Task: estimate the PBEsol result for TaFeBi (F-43m).
Answer: atomic volume 18 A^3/atom

Q: What does PBE+D3(BJ) give for yttrium chloride (No. 12)?
A: The atomic volume is 30 A^3/atom.
Experiment gives it a volume of 31.05 Å³/atom (diffraction).

Task: estimate the PBE result for Rb2FCl (No. 28).
Answer: atomic volume 33 A^3/atom

Task: estimate the PBEsol result for ordered Hf0.5Zr0.5O2 (No. 115).
Answer: atomic volume 11 A^3/atom

Task: estimate the PBE result for PdBiSb (No. 2).
Answer: atomic volume 25 A^3/atom

Q: What does PBEsol give for FeRhSi (P-62m)?
A: The atomic volume is 13 A^3/atom.

Task: estimate the r2SCAN result for ordered Sn0.25Si0.75 (No. 156).
Answer: atomic volume 23 A^3/atom

Q: What does PET-OMat-S (machine-learned potential) give for Fe3Ni2 (No. 12)?
A: The atomic volume is 11 A^3/atom.

Q: What does PBE give for ordered Zr0.25Ti0.75N (No. 65)?
A: The atomic volume is 10 A^3/atom.

Q: What does PBEsol give for Sc2Hf5ZrN2 (Amm2)?
A: The atomic volume is 18 A^3/atom.

Task: estimate the SCAN result for GeC3 (No. 115).
Answer: atomic volume 9 A^3/atom

Q: What does LDA give for chlorine trifluoride (No. 36)?
A: The atomic volume is 13 A^3/atom.
As measured, ClF3 (P21/c) has a volume of 16.09 Å³/atom (diffraction).